DFT results

[PBEsol, with independent particles] Y₆As₅ [C2/m, No. 12], gap: HSE06: layer thickness d (OD = 3, λ = 193 nm) = 50 nm, real part of the film's complex refractive index at 193 nm = 1.62, extinction coefficient k of the film at 193 nm = 2.14
[HSE] chalcopyrite zinc germanium phosphide: κ_lat (a axis, 300 K, HSE06 BTE) = 40.09 W m-1 K-1, lattice thermal conductivity along the b axis at 300 K from the Boltzmann transport equation with HSE06 = 40.09 W m-1 K-1, HSE06 lattice thermal conductivity κ_lat in the c direction at 300 K from the phonon Boltzmann equation = 41.92 W m-1 K-1, mean free path above which phonons carry half of the heat at 300 K (Boltzmann transport, HSE06) = 516.2 nm, HSE06-BTE average κ_lat at 300 K with no isotope scattering = 43.76 W m-1 K-1, fraction of the scattering of heat-carrying phonons arising from four-phonon (4ph) processes in an HSE06 Boltzmann transport calculation at 300 K = 8.5 % [lab value: thermal conductivity = 35 W/(m K) (single crystal, in the basal plane), thermal conductivity = 36 W/(m K) (chalcopyrite, single crystal, along c)]
[r²SCAN] Ga4As3P [P-43m]: atomic volume = 22.1 A^3/atom
[HSE] Si₂BP [I-42d, No. 122]: calculated energy band gap = 0.95 eV
[r2SCANh] thallium(III) oxide [Ia-3, No. 206], spin-restricted: formation energy = -0.75 eV atom⁻¹ [lab value: Tl2O3 (Ia-3): formation enthalpy = -394.6 kJ/mol (298.15 K)]
[GGA-PBEsol] ScIr₃B₂ [P6/mmm, No. 191], wavelength: 633, thickness: 10: ⟨σ_abs⟩/V over the 400–700 nm band for a small sphere in H₂O = 10.2 μm² per μm³, ⟨σ_abs⟩/V over the 700–1350 nm band for a small sphere in H₂O = 3.8 μm² per μm³, imaginary part of the interband dielectric function averaged over 800–2500 nm = 17.6
[r²SCAN] LaSc₄Te₆ [Cmcm, No. 63]: net magnetization = 0.00 Bohr magnetons per atom
[HSE] MgBeTe₂ [I-42d, No. 122]: calculated energy band gap = 2.90 eV
[isotropic Eliashberg theory in r2SCAN] AlTi₃N₂ MAX phase: superconducting transition temperature from isotropic Eliashberg theory = 3.4 K
[r2SCAN+rVV10] Ba₃Ag₂S₄ [C2/m, No. 12]: mass per unit volume = 5.32 g cm⁻³, energy relative to competing phases = 10 meV per atom, cohesion energy = 4.49 eV atom⁻¹
[r2SCAN+rVV10] stannite-type Cu₂HgSnTe₄: atomic volume = 29.8 A^3/atom
[r²SCAN] Sr2ZnWO6 [P21/c]: atomic volume = 12.5 A^3/atom [lab value: volume = 12.52 Å³/atom (diffraction)]
[HSE06+D3] In₂SnTe [I-42d, No. 122]: net magnetization = 0.00 Bohr magnetons per atom
[derived from AMSET without the carriers' screening of phonons (r2SCAN's bands fitted to HSE06's, with spin-orbit coupling), and from the phonons' Boltzmann equation (r2SCAN+rVV10)] Zn2TeS [Cm]: peak p-type ZT at 600 K with the lattice thermal conductivity scaled from 300 K = 0.128
[HSE] ordered Mg₀.₅Cd₀.₅SnAs₂ [I-4, No. 82]: calculated energy band gap = 0.84 eV
[rev-vdW-DF2] HgC₄F₆ [P-1, No. 2]: net magnetization = 0.00 Bohr magnetons per atom
[HSE] Zn2TeO5 [Pna21]: calculated minimum direct energy gap = 3.13 eV
[r²SCAN] Ca₂MgPd₂(013) [Immm, No. 71]: surface energy = 0.85 J m-2
[r2SCAN, for the best-conducting or the mean polarisation] Mn₃FeAl₄ [P4/mmm, No. 123] (remark: above a zero of ε1 at 2.17 eV that is too damped to count): energy of the first plasmon for the polarisation of highest conductivity or averaged over polarisations = 17.53 eV
[r²SCAN] tetragonal diplatinum silicide: hyperbolic bandwidth = 0.00 eV, CIE 1976 a,b chroma = 4, L* colour parameter = 82.4, red–green coordinate a* = 1, b* = 3, smallest principal value of ħω_p = 6.19 eV
[r²SCAN] wurtzite-stannite copper zinc germanium sulfide: hydrostatic piezoelectric coefficient d_h = 0.3 pC/N, minimum principal converse piezoelectric coefficient d with the field along the polar axis = -1.2 pC/N, max. piezoelectric shear coefficient d_shear = 2.2 pC/N, largest squared coupling factor of the thickness-shear mode = 0.3 %
[r²SCAN] Sr₃AlN₃ [P6₃/m, No. 176]: bulk modulus = 63 GPa
[r²SCAN] γ-tin nitride(211): surface energy = 1.75 J m-2
[perturbation theory (r2SCAN)] In₂AlSb₃ [I-4m2, No. 119]: high-frequency dielectric constant ε_∞ used in the AMSET calculation = 12.8
[derived from displacements and Berry phases for the dielectric response (r2SCAN+U)] Mn₂VO₅ [Pnma, No. 62]: ω_min of the polar optical modes = 88 1/cm
[r²SCAN] Sc₄CP₂ [R-3m, No. 166]: atomic volume = 18.6 A^3/atom
[r²SCAN] Ba₂MnTe₃(101) [Pnma, No. 62]: valence band maximum below the vacuum level = 3.50 eV
[Boltzmann equation in r2SCAN] Li₅BiS₄ [P2/m, No. 10], temperature: 300: average phonon broadening relative to mode frequency at 300 K from the BTE with the r2SCAN functional = 50.57 %
[HSE] wurtzite-stannite Cu₂MgSiSe₄: formation energy = -0.69 eV atom⁻¹
[r2SCAN+rVV10] CaLa₂Sb₂(100) [P4/mbm, No. 127]: workfunction = 3.10 eV
[r²SCAN] AgCuZnGeTe₄(112) [I-4, No. 82]: surface energy = 0.36 J m-2
[Meep, on r2SCAN] Cu₂Ni₃Se₈ [C2/m, No. 12], gap: HSE06, wavelength: 193, period: 100, width: 30, height: 225: extinction ratio of the wire-grid polariser at a wavelength of 193 nm = 46.3 dB, optical transmission through the wire-grid polarizer (WGP) at 193 nm = 17 %